Computed values

| formula | symmetry | case | experiment | method | calculated lowest direct bandgap [eV] |
|---|---|---|---|---|---|
| cubic barium zirconium oxide | - | +2.4% [111] uniaxial strain, lateral dimensions fixed | unstrained BaZrO3 (cubic perovskite, Pm-3m): smallest direct gap 4.86 eV (UV-visible transmittance) | GW (G₀W₀@LDA) | 5.004 |
| AlN (aluminium nitride) | #216 | - | AlN (F-43m): smallest direct gap 5.93 eV (film, spectroscopic ellipsometry) | HSE06 | 5.545 |
| GaCuI4 | #82 | (001) in-plane biaxial strain of +0.75% | - | LDA | 1.642 |
| ordered In0.25Ga0.25Al0.5As0.25P0.5Sb0.25 | #6 | applied [001]–[010] shear of +2.25% | - | MS2 | 0.683 |
| PtHfS4 | #10 | (100) in-plane biaxial strain of +2.4% | - | GW (G₀W₀@LDA) | 1.599 |
| ordered Mg0.125Cd0.5Zn0.375O | #6 | uniaxial strain ∥ [001]: +2.4% | - | revTPSS | 0.220 |
| Na3PAs2I2 | #42 | - | - | PBEsol | 1.134 |
| Li5PH2 | #123 | - | - | HSE06@PBE | 1.290 |
| AlInBN3 | #156 | - | - | revTPSS | 0.790 |
| Sn2SbNbO6 | #38 | - | - | PBE0 | 2.667 |
| AlGaInP3 | #156 | (0001) in-plane biaxial strain of +2% | - | GW (G₀W₀@LDA) | 1.659 |
| HgCd2S2Se | #156 | (0001) in-plane biaxial strain of +1.6% | - | r2SCAN | 0.399 |
| ordered Mg0.5Cd0.5S | #156 | uniaxial strain ∥ [11-20]: +3% | - | HSE06@PBE | 2.759 |
| C3Si | #156 | - | - | LDA | 2.799 |
| Li2H2OS | Pm | - | - | HSE06@PBE | 4.612 |
| GaBP2 | #115 | - | - | PBE | 0.762 |
| MgZnGe2O6 | R3 | - | - | PBE | 2.833 |
| hexagonal indium mononitride | - | uniaxial strain ∥ [0001]: +2.4% | unstrained InN (P63mc): band gap 0.7 eV (photoluminescence) | HSEsol | 0.555 |
| NbTaO5 | #31 | (001) in-plane biaxial strain of +1.5% | - | HSE06@PBE | 4.823 |
| Ga3PAs2 | #8 | - | - | HSE06@PBE | 1.346 |
| cubic SrTiO3 | Pm-3m | +2.4% biaxial strain in the (110) plane, other dimensions held | unstrained SrTiO3 (cubic perovskite, Pm-3m): smallest direct gap 3.77 eV (single crystal, 300 K, spectroscopic ellipsometry) | PBE0 | 4.233 |
| ordered Sn0.25Si0.75O2 | #12 | (010) in-plane biaxial strain of -1% | - | PBE | 3.156 |
| rock-salt AgBr | Fm-3m | - | AgBr (phase not stated): smallest direct gap 4.44 eV (4.2 K, exciton peak plus binding energy, optical absorption) | PBE+D3 | 2.569 |
| MgHgZnTe3 | P3m1 | - | - | GW (G₀W₀@PBE) | 0.844 |